First-principles data

AlBN2 (space group Cm), (001) in-plane biaxial strain of -0.5% by DFT (LDA) -> atomic volume 8.7 Å³ per atom
CaB2SnO6 (space group R-3) by DFT (PBEsol) (remark: without LO-TO splitting) -> highest optical phonon frequency at Γ 1222 1/cm
cadmium sulphide (space group P6_3/mmc) by DFT (r2SCAN) (remark: doubtful: it includes the strain energy of another functional's geometry) -> energy relative to wurtzite 135.6 meV atom⁻¹
NiCu (space group P4/mmm), using the IrCu cell parameters by DFT (LDA) -> net magnetic moment μ 0.09 μ_B/atom
γ-titanium aluminide (space group P4/mmm) by DFT (PBEsol) -> in-plane ρλ product 8.043 10⁻¹⁶ Ω m², ρλ product along [001] 10.13 10⁻¹⁶ Ω m²
Ba2MgWSe6 (space group Fm-3m) by AM05 -> atomic volume 26.0 Å³ per atom
TiMoCu2 (space group P-6m2), using the TiTaCu2 cell parameters by DFT (PBE) (remark: doubtful) -> average vF 2.428 10⁵ m/s
fluorite-type SrCl2 (space group Fm-3m), -4.5% uniaxial strain along [111] by HSE06@PBE -> computed electronic band gap 6.74 eV; vs experimental value: unstrained SrCl2 (Fm-3m): band gap = 7.5 eV (Cl K and L2)